Calculated properties

HfPt6Ge4 in P-6m2 by r2SCAN → formation energy -0.50 eV atom⁻¹
Cs2IrF6 in Fm-3m, +1% biaxial strain in the (111) plane by r2SCAN (remark: doubtful) → average DOS within approximately ±0.2 eV of the Fermi level 0.913 states/eV per atom, strain-induced change in total energy 0.029 meV per atom
InCr4Mo in F-43m by PBEsol (remark: without LO-TO splitting) → highest-frequency Γ mode without LO–TO splitting 360 1/cm
GaAl3NPAs2 in Cm by PBEsol → V/N 18.5 Å³/atom
TaRbO3 in Pm-3m by r2SCAN → electron effective mass m* 0.42 m_0
MoInO4 in Cmmm by PBEsol → isotropic shear modulus μ (Hill approximation) 79.63 GPa, VRH-averaged elastic modulus E 210.6 GPa, largest atomic spin magnetic moment 0.869 μB, Poisson's ratio ν_H in the Hill approximation 0.323, longitudinal wave velocity of the polycrystalline aggregate 6.935 km/s, v_t (polycrystal) 3.549 km/s
chalcopyrite AgAlSe2 in I-42d by WC → V/N 24.1 Å³/atom; vs observed: volume 23.83 Å³/atom (diffraction)
BiGd4SbS4 in P4/mmm by r2SCAN → magnetization M 2.75 Bohr magnetons per atom
Ni2Pt2Co3Mn in P-4m2 by PET-OMat-S (machine-learned potential) (remark: without LO-TO splitting) → highest-frequency Γ mode without LO–TO splitting 240 1/cm
SnAg2SrS3Se in P1, +1.5% uniaxial deformation along [010] by optPBE-vdW → V/N 25.8 Å³/atom
FeB in Cmcm, uniaxial strain ∥ [010]: +1.5%, transverse dimensions constant by PBEsol → avg. NN distance r_NN 1.968 Å, smallest first-neighbour distance of boron 1.821 Å, first-shell B bond distance (max.) 1.821 Å
NiTi2ScO6 in R3 by r2SCAN → density ρ 4.635 g/cc, avg. NN distance r_NN 1.956 Å, lattice parameter a 5.148 Å, length of lattice vector c 13.84 Å, Ni-site bond length averaged over the 6 nearest neighbours 2.098 Å
ordered Ba0.25Sr0.75Se0.25Te0.75 in Amm2, (010) in-plane biaxial strain of +2%, no out-of-plane cell relaxation by HSE06 → theoretical energy band gap 2.55 eV
AlPdMg2 in P63/mmc by OFR2 → formation energy -0.49 eV atom⁻¹
HgSnBi2 in Fm-3m, at 4.5 GPa by PBEsol (remark: doubtful) → average DOS within approximately ±0.2 eV of the Fermi level 0.629 states/eV per atom, mean Fermi velocity ⟨v_F⟩ 8.683 10⁵ m/s
Ag2SmGe2 in I4/mmm, (001) plane strained biaxially by -1% by MACE-MPA-0 (machine-learned potential) → V/N 20.2 Å³/atom